DFT results

Within rSCAN, ordered ScAl0.25Ga0.75O3 in R3 (remark: doubtful: it includes the strain energy of another functional's geometry) is found to have an energy of formation of -3.10 eV/atom.
Within PBEsol, ordered In0.5Ga0.5As in P1 is found to have a lattice constant a of 4.154 Å, a lattice constant b of 7.225 Å and a lattice constant c of 11.02 Å.
3R-WS2 in R3m was studied in PBE+D3(BJ), where its lattice constant a equals 3.157 Å, its lattice constant c equals 18.11 Å, its density equals 7.904 g/cm³, its mean distance to the nearest neighbour equals 2.407 Å and its mean distance from S to its 3 nearest neighbours equals 2.407 Å. As measured, it has a = 3.158, c = 18.49 Å (3R) and a density of 7.73 g/cm³ (3R).
Within LDA, an isolated sheet of BiSbTe3 in R3m (3-layer slab) is found to have a mean electron mass of 0.08 m_e.
An isolated sheet of Janus PtSSe in P3m1 (4-layer slab) was studied in WC (remark: doubtful), where its density of states within about 0.2 eV of the Fermi level equals 0.159 states/eV per atom.
Within rev-vdW-DF2, a neutral Se vacancy (next to 3 Mo) in MoNbSe4 in P-6m2 (24-atom cell) is found to have a mean outward shift of the defect site's first shell of neighbours of -0.027 Å and a largest shift of a host atom of 0.040 Å.
Within PBEsol, Br substituting for Te in a sheet of HfSeTe (1 in 12) is found to have a lattice constant a of 3.783 Å, a height between the outermost atoms of 3.403 Å, a mean distance from the doped site to its 3 nearest neighbours of 2.786 Å and a change in area per atom of -0.659 %.
Within r2SCAN, a (001) slab of InGaS3 in C2/m (film thickness 21.0 Å) is found to have an ionization energy of 5.83 eV.
rock-salt yttrium arsenide in Fm-3m was studied in SevenNet-l3i5 (machine-learned potential), where its energy of formation equals -1.56 eV/atom. As measured, YAs (Fm-3m) has a formation enthalpy of -324 kJ/mol, or -1.68 eV/atom (298 K, thermochemical tables).
Within revPBE, ordered Sn0.5Si0.25Ge0.25O2 in P1 is found to have a mean electron mass of 0.63 m_e.
Within r2SCAN, the point defect N_C in ordered Hf0.5Ti0.5C in R-3m (1 out of 14) is found to have a density of states within about 0.4 eV of the Fermi level of 0.139 states/eV per atom.
2H-WTe2 in P63/mmc was studied in HSE06@PBE, where its calculated band gap equals 1.17 eV. When WTe2 (1T', 6-layer polytype) is measured, the band gap is 0.06 eV (quantum spin Hall monolayer on bilayer graphene/6H-SiC, scanning tunneling spectroscopy).